First-principles data

MACE-MPA-0+D3(BJ) (machine-learned potential) run on alpha-cristobalite silicon(IV) oxide (P4_12_12, no. 92), [001] axis strained uniaxially by -1.5% finished: cell volume per atom = 13.8 Å³/atom [experimental value: unstrained SiO2 (P41212): volume 14.11 Å³/atom (10 K, diffraction)]
GGA-PBEsol run on Zr5CN4 (R-3m), at 4 GPa finished: cell volume per atom = 11.8 Å³/atom
PET-OMat-S (machine-learned potential) run on RbOs2S6 (Fd-3m, no. 227) finished: cell volume per atom = 25.0 Å³/atom
r²SCAN+D3(BJ) run on SnO (Cmce), started as Cmce (form 1) finished: cell volume per atom = 17.8 Å³/atom [experimental value: SnO (P4/nmm): volume 18.13 Å³/atom (296 K, diffraction)]
SevenNet-l3i5 (machine-learned potential) run on PtCo2Al6 (P4/mmm, no. 123) finished: cell volume per atom = 15.7 Å³/atom
rVV10 run on In4Te3 (R-3m) finished: cell volume per atom = 32.4 Å³/atom [experimental value: In4Te3 (Pnnm): volume 31.62 Å³/atom (diffraction)]
PET-OMat-S (machine-learned potential) run on Ti3Sn (Fm-3m, no. 225) finished: cell volume per atom = 18.0 Å³/atom
GGA-PBE run on ZrVSi2 (Pmc2_1, no. 26) finished: cell volume per atom = 15.7 Å³/atom
SevenNet-l3i5 (machine-learned potential) run on ScGeSe2I (I-4m2, no. 119), under biaxial strain of -1.6% in the (001) plane finished: cell volume per atom = 30.7 Å³/atom
GGA-PBEsol run on TaWCo6 (P-6m2, no. 187), [0001] axis strained uniaxially by -1% finished: cell volume per atom = 11.3 Å³/atom
PET-OMat-S (machine-learned potential) run on KBiF6 (P42/mcm), at 2 GPa finished: cell volume per atom = 17.4 Å³/atom [experimental value: KBiF6 (P-4c2) at ambient pressure: volume 17.33 Å³/atom (diffraction)]
PET-MAD-S 1.6 (machine-learned potential) run on MoSn3S8 (R-3m, no. 166), under biaxial strain of +2.4% in the (0001) plane finished: cell volume per atom = 24.5 Å³/atom
GGA-PBE run on Ni3Co3Sn2 (Pmm2, no. 25) finished: cell volume per atom = 13.0 Å³/atom
GGA-PBE run on L10 FePt (P4/mmm), -0.5% biaxial strain in the (001) plane finished: cell volume per atom = 14.0 Å³/atom [experimental value: unstrained FePt (P4/mmm): volume 13.70 Å³/atom (diffraction)]
PET-OMat-S+D3(BJ) (machine-learned potential) run on WSSe (P-3m1) finished: cell volume per atom = 18.8 Å³/atom
SCAN run on rock-salt silver monochloride (Fm-3m, no. 225) finished: cell volume per atom = 21.1 Å³/atom [experimental value: volume 21.33 Å³/atom (diffraction)]